DFT results

* hexagonal Mg₂Tl (P6̄2m): PBEsol computed energy gap 0.00 eV
* orthorhombic TaPt₂(001) surface (Pnma), 4.3 Å film: HSE06 computed energy gap 0.00 eV
* half-Heusler TaIrGe(110) surface, 12.6 Å film: WC computed energy gap 0.00 eV; vs observed: bulk TaIrGe (cubic half-Heusler (LiAlSi-type), F-43m): band gap 1.64 eV (ceramic, 300 K, UV-vis diffuse reflectance)
* triclinic AgLiCdSiSe₂S₂ (P1): HSE06 computed energy gap 2.49 eV
* monoclinic Li₂SnI₄ (C2/m): N12 computed energy gap 1.87 eV
* Sc5RhAu4 (P4/mmm), (110) surface, 4.7 Å film: r²SCAN+SOC computed energy gap 0.00 eV
* monoclinic Y₆CSe₅ (C2/m): PBEsol computed energy gap 0.00 eV
* tetragonal CaPt₂GaSi (P4/nmm): HSE06 computed energy gap 0.00 eV
* tetragonal Na₂MgSnSe₄(100) surface (I4̄), 6.9 Å film: HISS computed energy gap 3.10 eV
* MgZn2Al2 (I4/mmm), (100) surface, 11.6 Å film: HSEsol computed energy gap 0.00 eV
* orthorhombic TaMoWReSe₈ (Pmm2): HSE06+D3(BJ) computed energy gap 0.00 eV
* hexagonal SrPtZn (P6̄m2): r2SCAN computed energy gap 0.00 eV
* tetragonal CrFe₃Ir₄(100) surface (I4/mmm), 9.3 Å film: PBEsol (remark: doubtful) computed energy gap 0.00 eV
* tetragonal BaMgGa₃(100) surface (I4̄m2), 6.8 Å film: HSE06 computed energy gap 0.00 eV
* TaPd3 (Pmmn): MS-PBEl computed energy gap 0.00 eV
* orthorhombic EuMgAl₃ (F222): HSE06 computed energy gap 0.00 eV
* MnFe₂PdNi₂, (110) thin film, about 7 Å thick (on the ordered crystal's own axes), with Co for the outermost Mn: HSEsol computed energy gap 0.00 eV
* Cs₂RbScF₆, (110) thin film, about 13 Å thick (on the ordered crystal's own axes), with Br for the outermost F: r2SCAN computed energy gap 2.83 eV
* monoclinic Ca₂Pd₃Sb₂(100) surface (C2/m), 9.9 Å film: HSE06 computed energy gap 0.00 eV
* trigonal BaRu₂O₆ (P3̄1m): PBEsol+DMFT computed energy gap 0.00 eV
* orthorhombic Ca₁₂Sn₂SiGeO₄ (Pmm2): PBEsol computed energy gap 0.00 eV
* monoclinic La₄AlSbS₂ (P2/m): HSE12s computed energy gap 0.00 eV
* tetragonal LaPdMnGe₂(100) surface (I4̄m2), 4.2 Å film: HISS computed energy gap 0.00 eV
* Cs₂Ga₂As₂O, (110) thin film, about 8 Å thick (on the ordered crystal's own axes), with Rb for the outermost Cs: HISS computed energy gap 2.14 eV